Simulation summary

Cs2AlOHF5 [P2]
functional: r²SCAN+rVV10
calculated E$_{g}$: 5.4 eV

Fe7O8 [R3m]
functional: r2SCAN
calculated E$_{g}$: 0.0 eV

MgMoTeO$_{6}$ (magnesium telluromolybdate) [P2$_{1}$2$_{1}$2, no. 18]
functional: an optimally tuned hybrid with spin-orbit coupling
calculated E$_{g}$: 4.9 eV

cubic yttrium oxyfluoride [F$\bar{4}$3m, no. 216]
functional: r2SCAN
calculated E$_{g}$: 6.3 eV
experiment: YOF (R-3m): band gap = 7.2 eV (powder)

Sr2Mg2CrH8 [R-3m]
functional: HSE06
calculated E$_{g}$: 0.9 eV

TbAs (terbium arsenide) [Fm$\bar{3}$m, no. 225]
functional: r2SCAN
remark: 4f levels left out
calculated E$_{g}$: 0.0 eV

RbSi$_{2}$ [P$\bar{3}$m1, no. 164]
functional: rev-vdW-DF2
calculated E$_{g}$: 0.0 eV

FePd$_{3}$ [Pmmn, no. 59]
functional: r2SCAN
calculated E$_{g}$: 0.0 eV
experiment: FePd3 (Pm-3m): band gap = 0 eV (a metal, no gap)

Ca$_{3}$YCoHf$_{5}$Ti$_{6}$O$_{28}$ [P1, no. 1]
functional: HSE06
calculated E$_{g}$: 4.2 eV

GeIr$_{2}$Te$_{3}$ [P2$_{1}$, no. 4]
functional: HSE06
calculated E$_{g}$: 0.3 eV

Lu3ZnAs3Te [I-43m]
functional: r2SCAN
calculated E$_{g}$: 0.0 eV

Be2BPN4 [Pmn21]
functional: HSE06
calculated E$_{g}$: 6.1 eV